Simulation summary

Compound & Symmetry & Case & Method & Mean atomic volume [Å³/atom] & experiment \\
\hline
CsPbCl3 & P213 & - & r²SCAN+rVV10 & 37 & CsPbCl3 (Pm-3m): volume = 35.22 Å³/atom (diffraction) \\
Sr2MgBr6 & P-31m & - & HSE06+D3 & 32 & - \\
trigonal ZrTa3N2 & P31m & - & r²SCAN & 14 & - \\
rhombohedral PdIrF6 & R-3 & - & r²SCAN & 13 & - \\
tetragonal CaBi2S4 & I-42d & - & r²SCAN+rVV10 & 24 & - \\
orthorhombic Pb2OIBr & Cmme & - & r²SCAN+rVV10 & 29 & - \\
NaB2F7 & C2/c & - & GGA-PBE & 15 & - \\
triclinic Sb6O5Cl8 & P1 & - & r²SCAN+D4 & 24 & - \\
triclinic (N2)(S8)2(NS4Cl)(AsCl3) & P1 & - & r²SCAN+D4 & 27 & - \\
orthorhombic Ge2ON2 & Cmc21 & - & r²SCANh & 14 & volume = 13.68 Å³/atom (diffraction) \\
ZrTa2O6 & P42/mnm & - & r²SCAN & 12 & - \\
hexagonal PrMgPt & P-62m & - & r²SCAN & 23 & volume = 22.48 Å³/atom (diffraction) \\
hexagonal NbI5 & P63/mmc & - & optB86b-vdW & 47 & NbI5 (P-1): volume = 37.95 Å³/atom (diffraction) \\
monoclinic YCo3OsB4 & Pc & nonmagnetic calculation & r²SCAN & 11 & - \\
tetragonal MoMn2Ge5 & P-4n2 & - & r²SCAN & 15 & - \\
Tm4Nb2O11 & Cm & - & GGA-PBE & 12 & - \\